Compound & Symmetry & System & Theory & Calculated energy band gap [eV] & experiment \\
\hline
As4Hf3Rh4Ti & #215 & - & DD-r2SCANH & 1.36 & - \\
NbO4Sr2 & #139 & at 5 GPa & hybrid DFT (HSE06) & 0.00 & - \\
KAuC2 & P42/mmc & +2.4% biaxial strain in the (001) plane & HISS & 3.43 & - \\
As3Au4Ba2Ca2P & #8 & - & HISS & 0.00 & - \\
SrTe & R3m & - & hybrid DFT (HSE06) & 2.59 & SrTe (Fm-3m): smallest direct gap = 3.6 eV (optical spectroscopy) \\
Ba2Ca2As2O & I4/mmm & - & r2SCAN0 & 1.99 & - \\
As3In4N & #25 & - & rMS-RPBEl & 0.00 & - \\
LaCu3B & Pm-3m & - & hybrid DFT (HSE06) & 0.00 & - \\
Al2SSe2 & Cm & on the lattice of Ga2SSe2 & DD-RSH-CAM & 2.79 & - \\
CuAl4 & R-3m & on the lattice of AgAl4 & r2SCAN+SOC & 0.00 & - \\
Ga5InP6 & #156 & - & hybrid DFT (HSE06) & 1.71 & - \\
Ba2O5W & #62 & - & DFT (LDA) & 2.75 & band gap = 3.9 eV (powder, UV-vis diffuse reflectance) \\